## tetragonal BeCN2 [I-42d, No. 122], Zn incorporated on the Be sublattice, 1-in-12 replacement
r2SCAN+rVV10 results
calculated widest gap near the Fermi level: 4.674 eV
calculated gap between filled and empty levels: 4.674 eV

## monoclinic AlAs3In3P [Pm, No. 6], Sn incorporated on the Al sublattice, 1-in-4 replacement
HSE06 results
calculated widest gap near the Fermi level: 0.600 eV
calculated gap between filled and empty levels: 0.000 eV

## In2GaAl3Sb6 [P1]
evGW0@PBEsol results
calculated widest gap near the Fermi level: 1.026 eV
calculated gap between filled and empty levels: 1.026 eV

## BaSi4O9 [P-6c2], Rh substituting for Si (4-fold site), 1 in 8
PBEsol results
remark: doubtful
calculated widest gap near the Fermi level: 1.178 eV

## cubic AlSb (aluminum antimonide) [F-43m, No. 216]
r2SCAN0 results
calculated widest gap near the Fermi level: 2.527 eV
calculated gap between filled and empty levels: 2.527 eV
experiment: band gap 1.6 eV

## AgS2 [Cc], As substituting for S (site 4 of 4), 1 in 24
HSE06 results
calculated widest gap near the Fermi level: 1.726 eV
calculated gap between filled and empty levels: 0.000 eV

## rhombohedral Bi2Se3 [R-3m, No. 166]
HSE06+D3(BJ) results
calculated widest gap near the Fermi level: 0.698 eV
calculated gap between filled and empty levels: 0.698 eV
experiment: band gap 0.2 eV (trigonal layered, optical measurement)

## rhombohedral NaBe4As3 (sodium beryllium arsenide) [R-3m, No. 166]
HSE06 results
calculated widest gap near the Fermi level: 1.205 eV
calculated gap between filled and empty levels: 1.205 eV